MACE-MPA-0 (machine-learned potential) run on rock-salt indium monotelluride finished: Hill-averaged shear modulus GH = 14.99 GPa, polycrystalline Young's modulus (Hill) = 39.46 GPa, C11 = 66.45 GPa, C12 = 20.54 GPa, C44 = 11.19 GPa
MACE-MPA-0+D3(BJ) (machine-learned potential) run on InGaS2 in R3m finished: Hill-averaged shear modulus GH = 16.97 GPa, polycrystalline Young's modulus (Hill) = 41.44 GPa, C11 = 79.59 GPa, C12 = 25.61 GPa, C13 = -4.25 GPa, C33 = 47.13 GPa
PET-MAD-S 1.6 (machine-learned potential) run on SnTe in R-3m, on the lattice of GeTe finished: Hill-averaged shear modulus GH = 24.51 GPa, polycrystalline Young's modulus (Hill) = 66.38 GPa, Voigt-Reuss-Hill Poisson ratio ν_VRH = 0.354, longitudinal sound velocity vl (polycrystalline) = 3.845 km s⁻¹, polycrystalline shear wave velocity = 1.827 km s⁻¹, Debye temperature from elastic constants = 201.9 K [experiment: unstrained SnTe (Fm-3m): shear modulus 19.7 GPa (ultrasonic pulse echo), Young's modulus 51.2 GPa (ultrasonic pulse echo), Poisson's ratio 0.267 (isotropic average of measured elastic constants), longitudinal speed of sound 3250 m/s, or 3.25 km/s (ultrasonic pulse echo), transverse speed of sound 1.75 km/s (ultrasonic pulse echo); unstrained SnTe (NaCl structure, Fm-3m): Debye temperature 170.5 K (from elastic constants, from room-temperature elastic constants)]
PET-OMat-S (machine-learned potential) run on CoMoSi₄ in R3̄m, No. 166 finished: Hill-averaged shear modulus GH = 77.15 GPa, polycrystalline Young's modulus (Hill) = 199.8 GPa, C11 = 231.0 GPa, C12 = 134.0 GPa, C13 = 103.6 GPa, C33 = 322.7 GPa
PET-OMAD-S (machine-learned potential) run on Al₂In₂PSb₃ in R3m, No. 160 finished: Hill-averaged shear modulus GH = 21.75 GPa, polycrystalline Young's modulus (Hill) = 57.02 GPa, C11 = 79.71 GPa, C12 = 33.65 GPa, C13 = 32.00 GPa, C33 = 98.28 GPa
GFN1-xTB (tight binding) run on ordered AlP₀.₅As₀.₅ in P4̄m2, No. 115 finished: Hill-averaged shear modulus GH = 32.69 GPa, polycrystalline Young's modulus (Hill) = 84.71 GPa, C11 = 120.8 GPa, C12 = 31.54 GPa, C13 = 54.82 GPa, C33 = 97.48 GPa
MACE-MPA-0 (machine-learned potential) run on Ru₂LaNaO₆ in P4/mmm, No. 123 finished: Hill-averaged shear modulus GH = 47.36 GPa, polycrystalline Young's modulus (Hill) = 130.2 GPa, C11 = 235.4 GPa, C12 = 126.6 GPa, C13 = 141.2 GPa, C33 = 268.2 GPa
SevenNet-0 (machine-learned potential) run on AlIn₂NSb₂ in Cm, No. 8 (remark: doubtful: it relaxed to a cell whose proportions differ from the given one's by over 8%) finished: Hill-averaged shear modulus GH = 8.30 GPa, polycrystalline Young's modulus (Hill) = 23.48 GPa
MACE-MPA-0 (machine-learned potential) run on ZrTa2C2Si in P-3m1 finished: Hill-averaged shear modulus GH = 76.68 GPa, polycrystalline Young's modulus (Hill) = 203.9 GPa, C11 = 338.7 GPa, C12 = 133.2 GPa, C13 = 147.0 GPa, C33 = 268.2 GPa
PET-OMat-S+D3(BJ) (machine-learned potential) run on AlBNAs in P-6m2 finished: Hill-averaged shear modulus GH = 37.85 GPa, polycrystalline Young's modulus (Hill) = 98.39 GPa, C11 = 394.6 GPa, C12 = 155.5 GPa, C13 = 11.76 GPa, C33 = 34.20 GPa
PET-OMat-S (machine-learned potential) run on BeHg3O4 in I-42m finished: Hill-averaged shear modulus GH = 17.80 GPa, polycrystalline Young's modulus (Hill) = 50.44 GPa, C11 = 122.6 GPa, C12 = 92.80 GPa, C13 = 89.85 GPa, C33 = 119.7 GPa
rVV10 run on gallium(III) nitride (GaN) in P6̄m2, No. 187 finished: Hill-averaged shear modulus GH = 42.25 GPa, polycrystalline Young's modulus (Hill) = 108.6 GPa, C11 = 378.0 GPa, C12 = 190.1 GPa, C13 = 17.81 GPa [experiment: GaN (P63mc): Young's modulus 308 GPa (single crystal); GaN (wurtzite, P63mc): shear modulus 121 GPa (single crystal, indentation)]
MACE-MPA-0 (machine-learned potential) run on LiCrAsBr in P3m1 finished: Hill-averaged shear modulus GH = 19.20 GPa, polycrystalline Young's modulus (Hill) = 49.91 GPa, C11 = 70.00 GPa, C12 = 29.83 GPa, C13 = 22.78 GPa, C33 = 82.77 GPa
SevenNet-l3i5 (machine-learned potential) run on MoTaN₂ in P3̄m1, No. 164 finished: Hill-averaged shear modulus GH = 78.75 GPa, polycrystalline Young's modulus (Hill) = 212.7 GPa, C11 = 379.1 GPa, C12 = 230.1 GPa, C13 = 111.2 GPa, C33 = 469.2 GPa
MACE-MPA-0 (machine-learned potential) run on AgMo in R3̄m, No. 166 finished: Hill-averaged shear modulus GH = 25.15 GPa, polycrystalline Young's modulus (Hill) = 71.45 GPa, total-energy difference E − E_Cmmm = 42.24 meV/atom, Voigt-Reuss-Hill Poisson ratio ν_VRH = 0.420, longitudinal sound velocity vl (polycrystalline) = 4.219 km s⁻¹, polycrystalline shear wave velocity = 1.564 km s⁻¹
MACE-MPA-0 (machine-learned potential) run on ordered Hf₀.₁₂₅Zr₀.₈₇₅N in C2/m, No. 12 finished: Hill-averaged shear modulus GH = 128.2 GPa, polycrystalline Young's modulus (Hill) = 329.0 GPa, Voigt-Reuss-Hill Poisson ratio ν_VRH = 0.283, longitudinal sound velocity vl (polycrystalline) = 7.314 km s⁻¹, polycrystalline shear wave velocity = 4.022 km s⁻¹, Debye temperature from elastic constants = 580.3 K
DFT (PBE) run on Sn₃Pb₃STe₅ in Pmmm, No. 47 finished: Hill-averaged shear modulus GH = 24.39 GPa, polycrystalline Young's modulus (Hill) = 61.11 GPa, Voigt-Reuss-Hill Poisson ratio ν_VRH = 0.253, longitudinal sound velocity vl (polycrystalline) = 3.262 km s⁻¹, polycrystalline shear wave velocity = 1.876 km s⁻¹, Debye temperature from elastic constants = 193.6 K
DFT (PBE) run on ordered CdS₀.₅Se₀.₅ in P3m1, No. 156 finished: Hill-averaged shear modulus GH = 15.61 GPa, polycrystalline Young's modulus (Hill) = 42.32 GPa, C11 = 71.02 GPa, C12 = 40.69 GPa, C13 = 34.38 GPa
PET-OMat-S (machine-learned potential) run on SnHgSe₂ in R3̄m, No. 166 finished: Hill-averaged shear modulus GH = 6.24 GPa, polycrystalline Young's modulus (Hill) = 17.98 GPa, C11 = 68.67 GPa, C12 = 42.98 GPa, C13 = 39.70 GPa, C33 = 65.79 GPa
PET-OMat-S (machine-learned potential) run on Ni₂OSe in R3̄m, No. 166 finished: Hill-averaged shear modulus GH = 46.40 GPa, polycrystalline Young's modulus (Hill) = 120.1 GPa, C11 = 146.1 GPa, C12 = 87.58 GPa, C13 = 53.10 GPa, C33 = 193.3 GPa
SevenNet-0 (machine-learned potential) run on Zn₃SeTe₂ in I4̄m2, No. 119 finished: Hill-averaged shear modulus GH = 16.76 GPa, polycrystalline Young's modulus (Hill) = 44.86 GPa, C11 = 72.28 GPa, C12 = 26.47 GPa, C13 = 39.40 GPa, C33 = 62.02 GPa
PET-OMat-S (machine-learned potential) run on Ru₃OsSb₈ in C2/m, No. 12 finished: Hill-averaged shear modulus GH = 71.01 GPa, polycrystalline Young's modulus (Hill) = 177.3 GPa, Voigt-Reuss-Hill Poisson ratio ν_VRH = 0.249, longitudinal sound velocity vl (polycrystalline) = 4.784 km s⁻¹, polycrystalline shear wave velocity = 2.767 km s⁻¹, Debye temperature from elastic constants = 326.9 K
SevenNet-l3i5 (machine-learned potential) run on ordered MnTe₀.₇₅Se₀.₂₅ in Pm3̄m, No. 221 (remark: not the ground state) finished: Hill-averaged shear modulus GH = 22.21 GPa, polycrystalline Young's modulus (Hill) = 55.15 GPa, C11 = 67.56 GPa, C12 = 19.59 GPa, C44 = 21.10 GPa
MACE-MPA-0 (machine-learned potential) run on AuAlSe2 in P3m1 finished: Hill-averaged shear modulus GH = 7.34 GPa, polycrystalline Young's modulus (Hill) = 20.93 GPa, C11 = 51.25 GPa, C12 = 37.02 GPa, C13 = 47.96 GPa, C33 = 91.00 GPa